Simulation summary

α-Pt2Si was studied in vdW-DF, where its volume equals 16.6 Å³ per atom. When it is measured, the volume is 15.49 Å³/atom (diffraction).

TiSn4S2Se8 in P3m1 was studied in DFT (r2SCAN) (remark: doubtful), where its mean electron effective mass equals 0.45 electron masses.

Al2CuPtCo2 in P-4m2 was studied in EAM (force field) (remark: doubtful: it relaxed to a cell whose proportions differ from the given one's by over 8%), where its elastic constant C44 equals 60.96 GPa, its Poisson's ratio (Hill average) equals 0.339, its longitudinal speed of sound in a polycrystal equals 4.532 km/s, its transverse speed of sound in a polycrystal equals 2.235 km/s and its elastic Debye temperature equals 299.4 K.

Within DFT-PBE, HfSiC2 in R3m (+2.25% biaxial strain parallel to (0001), zero out-of-plane strain) is found to have a static dielectric constant of 16.6.

FeVP2S6 in C2 was studied in r2SCANh, where its net magnetic moment equals 0.10 μB per atom.

Within PET-OMAD-S (machine-learned potential), a free-standing 2D crystal of GaHgSSe is found to have a mean in-plane Young's modulus of the sheet of 35.01 N/m.

Within HSE06@PBE, GeSi2N4 in Pm is found to have a calculated smallest direct gap of 5.298 eV.

Within HSE06@PBE, TaGaBa2O6 in P4/mmm is found to have a calculated band gap of 3.12 eV.

Within WC, BiInNi4 in F-43m is found to have a net magnetic moment of 0.00 μB per atom.

KLaTi2O6 in Amm2 (+1% biaxial strain in the (001) plane, other dimensions held) was studied in DFT-PBEsol, where its mean distance to the nearest neighbour equals 2.072 Å, its shortest distance from La to its first shell of neighbours equals 2.614 Å and its longest distance from La to its first shell of neighbours equals 2.859 Å.

Within SevenNet-l3i5 (machine-learned potential), a free-standing 2D crystal of P (ε_biax = -1.6% in plane) is found to have a lowest optical phonon at the zone centre (negative if imaginary) of 139.5 cm⁻¹.

Within MACE-MPA-0 (machine-learned potential), AlN is found to have a formation energy of -1.46 eV per atom. Experimentally, it has a formation enthalpy of -318 kJ/mol (298 K, Kubaschewski thermochemical tables).

Si3As3N in P63/m ((0001)-plane biaxial strain: +1.5%) was studied in DFT (r2SCAN), where its volume equals 20.7 Å³ per atom.

Within PBE+D4, AlGa5N2P4 in Cm (remark: doubtful: it includes the strain energy of another functional's geometry) is found to have a formation energy of -0.38 eV per atom.

AlB3N3P in Cm was studied in PBE+D3(BJ), where its density of states within about 0.4 eV of the Fermi level equals 0.115 states/eV per atom.

WHfO5 in Pm was studied in DFT-PBE, where its density equals 7.475 g/cm³, its mean distance to the nearest neighbour equals 1.902 Å, its lattice constant a equals 3.920 Å, its lattice constant b equals 3.820 Å, its lattice constant c equals 6.644 Å and its β of the conventional cell equals 99.06 °.

AgNi in R-3m was studied in EAM (force field), where its elastic constant C44 equals 33.46 GPa, its Poisson's ratio (Hill average) equals 0.367, its longitudinal speed of sound in a polycrystal equals 4.309 km/s, its transverse speed of sound in a polycrystal equals 1.974 km/s and its elastic Debye temperature equals 271.2 K.

TiLaO2S in P4/mmm was studied in WC, where its density of states within about 0.2 eV of the Fermi level equals 0.395 states/eV per atom.

Within vdW-DF-cx, RuNiAl2 in P4/mmm is found to have a density of states within about 0.2 eV of the Fermi level of 0.249 states/eV per atom and a mean Fermi velocity of 5.929 10⁵ m/s.

Ni2HfSi2 in I4/mmm (ε_[001] = +2%, uniaxial) was studied in DFT-PBEsol, where its density of states within about 0.2 eV of the Fermi level equals 0.563 states/eV per atom, its energy relative to the unstrained cell equals 2.661 meV/atom and its uniaxial stress, positive in tension equals 3.446 GPa.

Within DFT (r2SCAN), TiTaO4 in Cmc21 (at 5 GPa) is found to have a net magnetic moment of 0.17 μB per atom.

Within PET-OMAD-S+D3(BJ) (machine-learned potential), ScInN2 in R-3m is found to have a formation energy of -1.06 eV per atom.

TiO2(B) (pressure: 2 GPa) was studied in DFT-PBEsol, where its calculated smallest direct gap equals 2.922 eV. As measured, TiO2 (anatase, I41/amd) at ambient pressure has a smallest direct gap of 3.5 eV.

Within DFT-PBEsol, CuCo in Pmmn (remark: doubtful) is found to have a mean Fermi velocity of 3.040 10⁵ m/s.